DFT results

r2SCAN meta-GGA run on SmCoGa5 in P4/mmm finished: atomic volume = 17.4 Å³ per atom
r2SCAN meta-GGA run on tetragonal Ga₂Zn₂Y in I4/mmm, tetragonal finished: atomic volume = 17.9 Å³ per atom
r2SCAN meta-GGA run on hexagonal Ni₂ZrSrAs₂ in P6₃/mmc, hexagonal finished: atomic volume = 18.5 Å³ per atom
r2SCAN meta-GGA run on KRh2SbP in I4mm finished: atomic volume = 22.7 Å³ per atom
r2SCAN+U run on monoclinic FeSrLiF₆ in P2₁/c, monoclinic finished: atomic volume = 13.1 Å³ per atom
r2SCAN meta-GGA run on hexagonal In₃RuSc₃Si₂ in P6̄2m, hexagonal finished: atomic volume = 19.5 Å³ per atom
r2SCAN+rVV10 run on RaYAgS3 in C2/m finished: atomic volume = 25.3 Å³ per atom
r2SCAN meta-GGA run on Pd8InTe2 in C2/m finished: atomic volume = 17.1 Å³ per atom
r2SCAN meta-GGA run on orthorhombic Zn₅CuLa₆ in Immm, orthorhombic finished: atomic volume = 26.1 Å³ per atom
r2SCAN meta-GGA run on URu6P4 in P-6m2 finished: atomic volume = 14.0 Å³ per atom
r2SCAN meta-GGA run on orthorhombic Mo₃NbB₄ in Amm2, orthorhombic finished: atomic volume = 10.6 Å³ per atom
r2SCAN+rVV10 run on orthorhombic C₂H₈Cl₂MnN₄O₂ in Iba2, orthorhombic finished: atomic volume = 10.5 Å³ per atom [experiment: volume = 11.13 Å³/atom (295 K, diffraction)]
r2SCAN meta-GGA run on orthorhombic CuLa₃O₂S₃ in Pnma, orthorhombic finished: atomic volume = 19.3 Å³ per atom [experiment: volume = 19.20 Å³/atom (diffraction)]
r2SCAN meta-GGA run on rhombohedral Fe₃MoHf₂ in R3̄m, rhombohedral finished: atomic volume = 15.3 Å³ per atom
r2SCAN meta-GGA run on tetragonal CuPd₄As₂ in P4/mmm, tetragonal finished: atomic volume = 15.5 Å³ per atom
r2SCAN+rVV10 run on Cs2Yb2AsP in P4mm finished: atomic volume = 34.3 Å³ per atom
r2SCAN meta-GGA run on tetragonal CuHf₄Ge in I422, tetragonal finished: atomic volume = 18.9 Å³ per atom
r2SCAN+rVV10 run on RbCu2RhCl8 in P-3 finished: atomic volume = 22.9 Å³ per atom
r2SCAN meta-GGA run on tetragonal Ru₄BaSi₄ in P4₂/n, tetragonal finished: atomic volume = 17.1 Å³ per atom
r2SCAN meta-GGA run on Ca2Pd3Bi in R-3m finished: atomic volume = 21.1 Å³ per atom
r2SCAN meta-GGA run on monoclinic ScAuSrSe₃ in P2₁/m, monoclinic finished: atomic volume = 24.2 Å³ per atom
r2SCAN+U run on trigonal CrAlF₆ in P3̄1c, trigonal finished: atomic volume = 10.6 Å³ per atom
r2SCAN+rVV10 run on trigonal AcLi₂RbSb₂ in P3̄m1, trigonal finished: atomic volume = 31.6 Å³ per atom
r2SCAN meta-GGA run on tetragonal Sn₄IrLi in I4/mcm, tetragonal finished: atomic volume = 20.8 Å³ per atom [experiment: volume = 20.35 Å³/atom (diffraction)]
r2SCAN meta-GGA run on orthorhombic Au₂Mg₃Sc in Pmc2₁, orthorhombic finished: atomic volume = 19.8 Å³ per atom
r2SCAN meta-GGA run on monoclinic RhCo₅ in C2/m, monoclinic finished: atomic volume = 11.6 Å³ per atom
r2SCAN meta-GGA run on hexagonal BePd₆Sb₂ in P6̄2m, hexagonal finished: atomic volume = 15.7 Å³ per atom
r2SCAN meta-GGA run on Lu2Nb2O7 in Fd-3m finished: atomic volume = 12.1 Å³ per atom
r2SCAN meta-GGA run on orthorhombic NbPaIn₂O₈ in Cmmm, orthorhombic finished: atomic volume = 13.2 Å³ per atom
r2SCAN meta-GGA run on monoclinic Ta₂CuBa₃O₉ in C2/m, monoclinic finished: atomic volume = 13.7 Å³ per atom
r2SCAN+rVV10 run on triclinic C₁₂H₁₃ClO₄ in P1̄, triclinic finished: atomic volume = 9.4 Å³ per atom
r2SCAN meta-GGA run on orthorhombic ZnMgLa₂Se₅ in Cmc2₁, orthorhombic finished: atomic volume = 24.5 Å³ per atom